r2SCAN+rVV10 gives VSb2S6 (R3) a mean density of states in a window of roughly ±0.2 eV centred on EF of 0.378 states/eV per atom.
HSE06+D3 gives C5H9Br4Hg2NO2 (P1) (with the lattice vectors of C5H9Cl4Hg2NO2) a computed lowest direct band-gap energy E_dir of 4.132 eV and a mh* (harmonic average over directions) of 1.315 m0.
SevenNet-l3i5 (machine-learned potential) predicts that Er2NO (R-3m) (remark: not the ground state; without LO-TO splitting) has a highest Γ-point phonon frequency of 401 1/cm.
DFT (PBEsol) gives Au2YMg (Amm2) a mean density of states in a window of roughly ±0.2 eV centred on EF of 0.552 states/eV per atom, an avg. Fermi velocity vF of 4.720 10⁵ m/s, a polycrystalline shear modulus in the Voigt-Reuss-Hill approximation of 24.56 GPa, a VRH Young's modulus of 67.02 GPa, a ΔE relative to P63/mmc of 95.04 meV atom⁻¹ and a VRH Poisson's ratio of 0.364.
LDA+SOC predicts that CrCl3 (Pm-3m) has a computed E_gap of 0.0 eV. In the lab, CrCl3 (monoclinic layered, C2/m) shows an optical gap of 3.1 eV (optical transmission).
MACE-MPA-0+D3(BJ) (machine-learned potential) gives Sb2TeO6 (Cmce) (remark: without LO-TO splitting) a highest Γ-point phonon frequency of 745 1/cm.
DFT (PBEsol) gives AlRu5W4 (P4/mmm) a mean density of states in a window of roughly ±0.2 eV centred on EF of 0.864 states/eV per atom.
DFT (PBEsol) predicts that Al4AgMgBa2 (C2/m) (+0.8% [010] uniaxial strain) has a mean density of states in a window of roughly ±0.2 eV centred on EF of 0.714 states/eV per atom, a strain energy per atom of 0.356 meV atom⁻¹ and a uniaxial tensile stress (negative in compression) of 0.502 GPa.
DFT (PBEsol) gives CdZn6S7 (R3m) a computed E_gap of 1.6 eV.
r2SCAN+D3(BJ) gives NaLiTlPO4 (I-4) (remark: doubtful) a mh* (harmonic average over directions) of 0.912 m0.
DFT (PBEsol) gives LaNaK2F6 (P4/mcc) an electron effective mass m* of 0.56 m0.
DFT (PBEsol) gives AgScO2 (P3m1) an atomic volume of 13 Å^3/atom.
r2SCAN meta-GGA predicts that ZrSrSe3 (Pnma) (-1% [001] uniaxial strain) has an atomic volume of 26 Å^3/atom.
r2SCAN meta-GGA predicts that Fe7Pt3PdNi3 (P4mm) has a bulk modulus K of 200 GPa.
DFT (PBEsol) gives InF3 (Pm-3m) a D_calc of 4.005 g/cc, a mean nearest-neighbour distance of 2.073 Å, a lattice constant a of 4.145 Å and a mean bond length between the In site and its 6 nearest neighbours of 2.073 Å. When InF3 (hexagonal, R-3c) is measured, the density is 4.39 g/cm³ (298 K).
r2SCAN+D3(BJ) predicts that PbH3BrClF (Pnma) has a formation energy from the elements of -0.2 eV/atom.